Simulation summary

1. ceria (CeO₂): DFT (LDA) theoretical smallest direct gap 2.069 eV [experiment: smallest direct gap 3.27 eV (cubic fluorite, powder, UV-vis absorption)]
2. SnPbZrTiO₆ (Pmm2, no. 25): DFT-r2SCAN theoretical smallest direct gap 2.569 eV
3. cubic PbTiO3 (Pm-3m), started as Pmmm: DFT-HSE06 theoretical smallest direct gap 2.665 eV
4. K₂SnGeBr₆ (Pm, no. 6), in the unit cell of K₂SnGeCl₆: HSE06@PBE theoretical smallest direct gap 3.248 eV
5. Cd6Se5Te (R3): GLLB-SC theoretical smallest direct gap 1.498 eV
6. In₅AlP₆ (P4̄m2, no. 115): DFT-r2SCAN theoretical smallest direct gap 1.450 eV
7. ScGaAl₂N₄ (P3m1, no. 156), (0001)-plane biaxial strain: +1.5%: PBE0 theoretical smallest direct gap 5.067 eV
8. ordered SnS₁.₂₅Se₀.₇₅ (Cm, no. 8): GLLB-SC theoretical smallest direct gap 1.373 eV [experiment: SnS1.25Se0.75 (alloy, P-3m1): optical gap 1.71 eV (300 K, piezoreflectance)]
9. stishovite (SiO₂), 8 GPa: HSE06@PBE theoretical smallest direct gap 7.962 eV [experiment: SiO2 (P42/mnm) at ambient pressure: optical gap 8.75 eV (single crystal, 290 K, optical absorption threshold)]
10. Al₂NP (P3m1, no. 156), (0001)-plane biaxial strain: +2%: DFT-r2SCAN (remark: doubtful: the gap is so narrow that the bands may be crossed or inverted) theoretical smallest direct gap 0.119 eV
11. cubic perovskite CsSnI₃: DFT-r2SCAN theoretical smallest direct gap 0.430 eV
12. Li2CuTeS3I (Cm), -1% biaxial strain in the (010) plane: PBE+D3 theoretical smallest direct gap 1.217 eV
13. LuN (Fm-3m): DFT-PBEsol (remark: doubtful: the gap is so narrow that the bands may be crossed or inverted) theoretical smallest direct gap 0.610 eV [experiment: smallest direct gap 1.6 eV (optical interband edge)]
14. Si₆GeSn₅ (Cm, no. 8), [010], [001] shear strain component = +6.75%: SCAN theoretical smallest direct gap 0.345 eV
15. BeCdSeS (Pmm2, no. 25): HSE06@PBE theoretical smallest direct gap 2.523 eV
16. ordered WS₀.₅Se₁.₅, nanosheet, +3% in-plane uniaxial strain perpendicular to the shortest lattice vector: SCAN theoretical smallest direct gap 1.525 eV
17. BiScO3 (R3m): GW (G0W0@PBEsol) theoretical smallest direct gap 4.457 eV
18. AsGa3N4 (P3m1): DFT-PBEsol (remark: doubtful: the gap is so narrow that the bands may be crossed or inverted) theoretical smallest direct gap 0.681 eV
19. Hf₄Sn₂SiGeO₁₆ (P4̄m2, no. 115), ε_[100] = -3%, uniaxial: HSEsol (remark: doubtful: the cells may differ in a second way, such as a distortion that only some of them made, so their differences needn't come from the stated change) theoretical smallest direct gap 4.803 eV
20. In₆TeSSe₄, nanosheet, +0.8% in-plane uniaxial strain perpendicular to the shortest lattice vector: DFT-PBEsol theoretical smallest direct gap 1.454 eV
21. rock-salt SrO (Fm-3m), +1% uniaxial strain along [001]: DFT-PBEsol theoretical smallest direct gap 3.213 eV [experiment: SrO (Fm-3m): smallest direct gap 5.79 eV (at X, at an unstated temperature, by optical measurements, on a single crystal)]
22. ScTaO₄ (P4̄m2, no. 115): GW (G0W0@PBE) theoretical smallest direct gap 4.242 eV
23. Sc₂In₂Al₃N₇ (Cm, no. 8), (001)-plane biaxial strain: -2.25%: DFT-PBEsol theoretical smallest direct gap 2.605 eV
24. ordered Mg₀.₅Cd₀.₅Te (P4̄m2, no. 115): PBE0@PBE theoretical smallest direct gap 2.944 eV